First-principles data

HSE06@PBE gives Hf5SiN8 [I-4] a calculated smallest direct gap of 2.739 eV.
HSE06@PBE predicts that ordered Si0.5Sn0.5 [P3m1] has a calculated smallest direct gap of 0.712 eV.
HSE06 gives ordered Si0.125Ge0.875 [P-43m] a calculated smallest direct gap of 0.690 eV.
HSE06@PBE predicts that Na3AlP2 [C2/c] (-4.5% biaxial strain in the (001) plane) has a calculated smallest direct gap of 2.711 eV.
When SnS2 (CdI2 type, P-3m1) is measured, the smallest direct gap is 2.88 eV (single crystal, forbidden direct transitions, optical absorption). HSE06 gives SnS2 [I-42d] a calculated smallest direct gap of 2.638 eV.
HSE06 gives YSc2InN4 [Pmm2] (-2% biaxial strain in the (001) plane) a calculated smallest direct gap of 1.686 eV.
vdW-DF-C09 gives ordered Zr0.25Ti0.75O2 [Cm] a calculated smallest direct gap of 2.629 eV.
LDA predicts that ordered Ge0.5Si0.5N [R3m] (+2% biaxial strain in the (0001) plane, other dimensions held) has a calculated smallest direct gap of 2.175 eV.
Experimentally, unstrained PbO (P4/nmm) has a smallest direct gap of 2.84 eV (300 K, optical absorption). PBE+D3(BJ) predicts that PbO [P4/nmm] (on the lattice of SnO) has a calculated smallest direct gap of 1.599 eV.
HSE06 predicts that PbBaZr2O6 [P4/mmm] (-2% uniaxial strain along [100]) has a calculated smallest direct gap of 4.701 eV.
When unstrained Hf3N4 (cubic (c-Hf3N4), I-43d) is measured, the band gap is 1.8 eV. SCAN gives cubic Hf3N4 [I-43d] (+2% biaxial strain in the (111) plane) a calculated smallest direct gap of 1.293 eV.
In experiments on WSe2 (P63/mmc), the smallest direct gap is 1.71 eV (2H, 77 K, A exciton transition energy, exciton binding not added). GFN1-xTB (tight binding) gives 2H-WSe2 a calculated smallest direct gap of 1.970 eV.
PBEsol predicts that cubic PbZrO3 [Pm-3m] has a calculated smallest direct gap of 2.319 eV.
In experiments on WMoS2Se2 (alloy, P63/mmc), the optical gap is 1.74 eV (nanostructure, UV-Vis absorbance). vdW-DF-cx gives WMoS2Se2 [Pm] (-1.5% biaxial strain in the (001) plane) a calculated smallest direct gap of 1.316 eV.
HSE06@PBE gives Ge2Bi2SeTe4 [Cm] (+3% biaxial strain in the (001) plane, other dimensions held) a calculated smallest direct gap of 0.525 eV.
HSE06@PBE predicts that KLaZr2O6 [I-42m] (-3.6% biaxial strain in the (001) plane) (remark: doubtful: the pseudopotential, basis or grid may have caused an error) has a calculated smallest direct gap of 6.016 eV.
HSE06@PBE predicts that K2TaNbO6 [P4/mmm] (-1% biaxial strain in the (001) plane) has a calculated smallest direct gap of 3.890 eV.
PBEsol predicts that TaNbO5 [P2/m] has a calculated smallest direct gap of 2.482 eV.
PBEsol predicts that InAl2N3 [Cmc21] has a calculated smallest direct gap of 2.075 eV.
PBE gives a freestanding sheet of ordered PtS0.5Se1.5 (-1% biaxial strain in its plane) a calculated smallest direct gap of 1.624 eV.
HSE06 gives ScGe2SbSe5 [P3m1] (+3% uniaxial strain along [1-100], other dimensions held) a calculated smallest direct gap of 1.026 eV.
Measurements on unstrained TiO2 (anatase, I41/amd) find a smallest direct gap of 3.98 eV (experiment quoted from earlier work). LDA gives TiO2 [P3121] (+0.8% uniaxial strain along [1-100]) a calculated smallest direct gap of 3.448 eV.
GW (G0W0@PBE) gives SrI2 [Fm-3m] a calculated smallest direct gap of 4.975 eV.
GW (G0W0@PBE) gives Ga2AlSb3 [P3m1] a calculated smallest direct gap of 0.825 eV.
HSE06+D3(BJ) gives In2GaP2As [P3m1] a calculated smallest direct gap of 1.248 eV.
HSE06 gives Ca2ScNbO6 [P4/mmm] (on the lattice of Sr2ScNbO6) a calculated smallest direct gap of 2.823 eV.
Experimentally, unstrained LaScO3 (Pnma) has a band gap of 6.0 eV (onset of optical conductivity). PBEsol predicts that orthorhombic LaScO3 [Pnma] (+3% uniaxial strain along [001]) has a calculated smallest direct gap of 3.779 eV.
PBE gives WMoSSe3 [Cm] (+5.4% shear strain between [010] and [100]) (remark: doubtful: the k-points may have missed a band edge, or a crossing of bands) a calculated smallest direct gap of 1.272 eV.
revTPSS gives GeBiSbS4 [R3m] (+1% biaxial strain in the (0001) plane) a calculated smallest direct gap of 0.250 eV.
LAK gives a freestanding sheet of ZrMo2O8 (+0.5% biaxial strain in its plane) a calculated smallest direct gap of 3.880 eV.
PBE0@PBE predicts that CdSn2O5 [Cmcm] has a calculated smallest direct gap of 2.634 eV.
GW (G0W0@LDA) gives α-CsPbI3 [Pm-3m] a calculated smallest direct gap of 1.982 eV.